Simulation summary

Crystal  Symmetry  Case  experimental value  Theory  Remark  Result
TiMo3  P2/m  -  -  DFT-r2SCAN  -  DOS near EF (about ±0.2 eV) 0.776 states/eV per atom; average band velocity magnitude at EF 4.735 10⁵ m/s; GH 87.14 GPa; E_VRH 231.8 GPa; direction-averaged ωp 6.522 eV; orientationally averaged ρλ figure of merit 7.357 10⁻¹⁶ Ω m²
TaNbC2  P-3m1  -  -  DFT-PBE  -  DOS near EF (about ±0.2 eV) 0.450 states/eV per atom; average band velocity magnitude at EF 4.209 10⁵ m/s
hexagonal NiTe  -  -  -  PW91  -  DOS near EF (about ±0.2 eV) 0.599 states/eV per atom; average band velocity magnitude at EF 4.897 10⁵ m/s
WRe  Pm-3m  -  -  DFT (LDA)  -  DOS near EF (about ±0.2 eV) 0.864 states/eV per atom
Hf2TiC3  Immm  -  -  DFT (LDA)  -  DOS near EF (about ±0.2 eV) 0.147 states/eV per atom
Mo  -  -  -  DFT-PBE  -  DOS near EF (about ±0.2 eV) 0.631 states/eV per atom; average band velocity magnitude at EF 7.776 10⁵ m/s
AuInBi  P4/nmm  constrained to the AuInSb lattice  -  rSCAN  -  DOS near EF (about ±0.2 eV) 0.365 states/eV per atom
ScAuGe  P63mc  -  -  DFT-PBE  doubtful  DOS near EF (about ±0.2 eV) 0.181 states/eV per atom
TiAgPt2  P-6m2  -  -  DFT-PBEsol  -  DOS near EF (about ±0.2 eV) 0.800 states/eV per atom; average band velocity magnitude at EF 4.459 10⁵ m/s; GH 54.14 GPa; E_VRH 147.9 GPa; C11 270.1 GPa; C12 142.4 GPa
Pt  Fm-3m  -0.8% uniaxial strain along [110]  unstrained Pt (Fm-3m): plasma energy 5.15 eV (Drude fit by eye to infrared optical constants)  DFT-PBE  -  DOS near EF (about ±0.2 eV) 1.776 states/eV per atom; average band velocity magnitude at EF 4.358 10⁵ m/s; direction-averaged ωp 8.880 eV; orientationally averaged ρλ figure of merit 3.481 10⁻¹⁶ Ω m²
GeIn  Pm-3m  on the lattice of PdIn  -  DFT-PBE  -  DOS near EF (about ±0.2 eV) 0.455 states/eV per atom; average band velocity magnitude at EF 13.54 10⁵ m/s
NiCuAl2  P4/mmm  -  -  LDA+SOC  -  DOS near EF (about ±0.2 eV) 0.223 states/eV per atom; average band velocity magnitude at EF 8.858 10⁵ m/s